DFT results

PBE+D3 gives Cs1 F2 Na1 (P4/mmm, No. 123) a volume of 22.4 Å³ per atom.
MACE-MPA-0 (machine-learned potential) predicts that O6 Sn1 Sr2 Ti1 (P4/mmm, No. 123) has a volume of 13.0 Å³ per atom.
PBE+U gives F6 Fe1 Mn1 Na2 (P4/mbm, No. 127) a volume of 13.6 Å³ per atom.
SevenNet-l3i5 (machine-learned potential) gives H1 O2 Ta1 (P4/mmm, No. 123) a volume of 15.4 Å³ per atom.
PBEsol predicts that Hg1 Mn2 S3 (P3m1, No. 156) has a volume of 22.6 Å³ per atom.
PBE predicts that Al2 Na2 Sb1 Si1 (P4mm, No. 99) has a volume of 23.8 Å³ per atom.
rigid-ion Morse (force field) predicts that MgZnO2 (P-6m2) (-0.75% biaxial strain in the (10-10) plane) has a volume of 11.0 Å³ per atom.
WC gives Au2 F1 O3 (R-3m, No. 166) a volume of 15.9 Å³ per atom.
CHGNet 0.3.0 (machine-learned potential) predicts that elpasolite Cs2LiYCl6 (Fm-3m) has a volume of 29.9 Å³ per atom. When it is measured, the volume is 28.82 Å³/atom (diffraction).
rev-vdW-DF2 predicts that Au1 Br1 Cl1 In1 (Amm2, No. 38) has a volume of 25.0 Å³ per atom.
revTPSS predicts that Ge1 Hf2 O8 Sn1 (Immm, No. 71) (ε_biax = +1% in the (100) plane) has a volume of 11.9 Å³ per atom.
r2SCAN predicts that Cs4BiNbBr12 (R-3m) has a volume of 37.9 Å³ per atom.
PBEsol gives Hf1 Nb2 O8 Ti1 (Pm, No. 6) (under 2 GPa) a volume of 11.4 Å³ per atom.
PET-MAD-S 1.6 (machine-learned potential) gives Li2 Nb1 O6 Ta1 (R3, No. 146) (uniaxial strain ε = -2.25% along [0001]) a volume of 10.4 Å³ per atom.
r2SCAN gives rock-salt BaTe (Fm-3m) a volume of 44.3 Å³ per atom. As measured, it has a volume of 42.62 Å³/atom (diffraction).
PET-OMAD-S (machine-learned potential) gives A-type La2O3 (under 3 GPa) (remark: doubtful: it relaxed to a cell whose proportions differ from the given one's by over 8%) a volume of 15.4 Å³ per atom. In experiments on La2O3 (Ia-3) at ambient pressure, the volume is 18.62 Å³/atom (diffraction).
PBE+U gives Ag1 Cr1 Ge2 O6 (C2/c, No. 15) a volume of 12.4 Å³ per atom.
PBE+D3(BJ) gives F1 P1 W1 (P-6m2, No. 187) (under 1 GPa) a volume of 14.4 Å³ per atom.
PBE gives GeSi4 (R-3m) (+1.5% uniaxial strain along [1-100]) a volume of 21.2 Å³ per atom.
AM05 predicts that Al3 N4 Sc1 (P-43m, No. 215) has a volume of 11.4 Å³ per atom.
PET-MAD-S 1.6 (machine-learned potential) predicts that Si4 Ti3 Zr1 (Cc, No. 9) (ε_biax = +1.5% in the (001) plane) has a volume of 15.9 Å³ per atom.
SevenNet-l3i5 (machine-learned potential) gives Pb2 Rh1 (I4/mcm, No. 140) a volume of 23.0 Å³ per atom. Experimentally, it has a volume of 21.64 Å³/atom (diffraction).
PET-MAD-S 1.6+D3(BJ) (machine-learned potential) gives Ga3PAs2 (P3m1) (P3m1 order with 17% unlike pairs) a volume of 21.6 Å³ per atom.
PBE predicts that Hg1 Mg3 S3 Se1 (P3m1, No. 156) has a volume of 25.0 Å³ per atom.
r2SCAN+D3(BJ) gives Al3 B5 Sb8 (P3m1, No. 156) a volume of 21.0 Å³ per atom.
r2SCAN predicts that Mn1 O4 Ti2 (Fd-3m, No. 227) has a volume of 11.2 Å³ per atom.
r2SCAN gives Cu2AlInTe4 (I-4) a volume of 28.8 Å³ per atom.
LDA gives WC-type ZrTe (ε_biax = +0.75% in the (0001) plane) a volume of 23.2 Å³ per atom. In the lab, unstrained ZrTe (P-6m2) shows a volume of 23.68 Å³/atom (diffraction).
PBEsol predicts that Nb2CS MAX phase has a volume of 13.3 Å³ per atom.
LDA predicts that CuPt-ordered In2PAs has a volume of 26.2 Å³ per atom.
PBE predicts that Fe1 Ni1 P6 W4 (C2/m, No. 12) has a volume of 14.1 Å³ per atom.
PBE predicts that In2Al2NSb3 (R3m) has a volume of 28.1 Å³ per atom.